DFT results

Task: estimate the GGA-PBEsol result for a neutral Nb vacancy in Ta4NbC5 (R-3m) (40-atom cell).
Answer: mean outward shift of the defect site's first shell of neighbours 0.026 Å and largest shift of a host atom 0.075 Å

Q: What does PET-OMAD-S+D3(BJ) (machine-learned potential) give for a neutral missing Ca atom (VCa) in trigonal Ag3AsCa3P2 (P31m) (27-atom cell, from the pure elements)?
A: The defect formation energy is 3.97 eV.

Task: estimate the GGA-PBE result for tetragonal AsBrCaSr (P4/mmm).
Answer: bulk modulus 37 GPa

In the lab, Ag2Se (P212121) shows a formation enthalpy of -38 kJ/mol, or -0.131 eV/atom (298 K).
Task: estimate the GGA-PBE result for orthorhombic Ag2Se (P212121).
Answer: energy of formation -0.07 eV/atom

Task: estimate the DFT-LDA result for Si substituting for N (next to 1 Ga and 3 In) in InGaN2 (P3m1) (under +0.75% of biaxial strain in the (0001) plane (on the ordered crystal's own axes), 1 in 18).
Answer: lattice constant a 3.349 Å, lattice constant c 5.566 Å, mean distance from the doped site to its 4 nearest neighbours 2.340 Å and change in volume per atom 2.717 %

Task: estimate the PET-MAD-S 1.6 (machine-learned potential) result for Ga substituting for Si (10-fold site) in PdCuSi2Ge2 (R3m) (1 in 8).
Answer: substitution energy -0.84 eV

Q: What does PET-MAD-S 1.6 (machine-learned potential) give for trigonal Co2NiSi6 (P-3m1)?
A: The volume is 12.6 Å³/atom.

Task: estimate the GGA-PBE result for a neutral missing S atom (VS) in γ-CaO4S (P6222) (36-atom cell, from the pure elements) (remark: doubtful: it includes the strain energy of another functional's geometry).
Answer: defect formation energy 7.43 eV

Task: estimate the r²SCAN result for a neutral Si vacancy (site 2 of 2) in GeSi3O8 (Cmmm) (24-atom cell).
Answer: calculated widest gap near the Fermi level 4.425 eV and calculated gap between filled and empty levels 0.000 eV

Task: estimate the HSE result for a (010) slab of monoclinic AsIn3PSb (Cm) (6.6 Å film).
Answer: calculated band gap 1.05 eV

As measured, MgO3Sn (phase not stated) has an optical gap of 3.38 eV (film, direct allowed, spray-deposited from 1:1 Mg:Sn solution, annealed at 500 C, Tauc plot).
Q: What does PBE0@PBE give for a Si atom occupying a Sn lattice site (SiSn) in ilmenite-type MgO3Sn (1 in 8)?
A: The calculated widest gap near the Fermi level is 5.271 eV and the calculated gap between filled and empty levels is 5.271 eV.

Q: What does GGA-PBEsol give for a neutral missing Th atom (VTh) in tetragonal Ge2Ru2Th (I4/mmm) (25-atom cell)?
A: The density of states within about 0.4 eV of the Fermi level is 0.559 states/eV per atom.

Task: estimate the GGA-PBEsol result for trigonal Cd6S3SeTe2 (P31m) (remark: doubtful: it includes the strain energy of another functional's geometry).
Answer: energy of formation -0.49 eV/atom

In experiments on La2MgO6Ti (P21/c), a = 5.564 Å (powder XRD, on the paper's own axes).
Q: What does GGA-PBEsol give for double perovskite La2MgO6Ti?
A: The lattice constant a is 5.524 Å, the lattice constant b is 5.574 Å, the lattice constant c is 9.567 Å, the density is 6.151 g/cm³, the mean distance to the nearest neighbour is 2.052 Å and the β of the conventional cell is 125.2 °.

Q: What does DFT-LDA give for a nanosheet of Ge4SSe3?
A: The electron affinity is 3.57 eV.

Task: estimate the MACE-MPA-0 (machine-learned potential) result for a (010) slab of orthorhombic Mo3Ta2 (Fmmm) (4.6 Å film).
Answer: surface energy 2.48 J/m2

Task: estimate the GGA-PBEsol result for a neutral Ga-on-P antisite (site 3 of 4) in InGa3Al2P6 (R3) (24-atom cell) (remark: doubtful).
Answer: calculated widest gap near the Fermi level 0.666 eV

Q: What does PET-OMAD-S (machine-learned potential) give for a neutral missing Se atom (VSe) (site 1 of 3) in trigonal Nb2Se3Te (P3m1) (under +1% of biaxial strain in the (0001) plane, 24-atom cell, from the pure elements) (remark: doubtful: it includes the strain energy of another functional's geometry)?
A: The defect formation energy is 2.88 eV.

Measurements on bulk AlSb (F-43m) find a band gap of 1.6 eV.
Q: What does HSE06@PBE give for a (110) slab of cubic AlSb (15.4 Å film)?
A: The calculated band gap is 1.18 eV.

Q: What does GGA-PBEsol give for 3C-Ag (remark: doubtful)?
A: The density of states within about 0.4 eV of the Fermi level is 0.309 states/eV per atom.

Task: estimate the GGA-PBEsol result for Na2SbPN4 (I-4).
Answer: hole mass (harmonic mean over directions) 1.633 m_e, shear modulus (Hill average) 49.79 GPa, Young's modulus (Hill average) 126.5 GPa, highest zone-centre vibration of the computed cell 903.3 cm⁻¹, energy of mixing from NaPN2 and NaSbN2 in the I-42d structure 11.21 meV/atom and Poisson's ratio (Hill average) 0.271

Q: What does GGA-PBEsol give for a (100) slab of orthorhombic AsInPt2 (Pmn21) (5.6 Å film)?
A: The calculated band gap is 0.00 eV.

Task: estimate the GGA-PBEsol result for cubic AlOs2Ta (Fm-3m).
Answer: lattice constant a 6.169 Å, density 16.64 g/cm³, mean distance to the nearest neighbour 2.671 Å and shortest distance between two atoms 2.671 Å

Q: What does DFT-LDA give for a (111) slab of Cu3Au-type MnNi3 (8.1 Å film) (remark: doubtful: it includes the strain energy of another functional's geometry)?
A: The surface energy is 2.68 J/m2.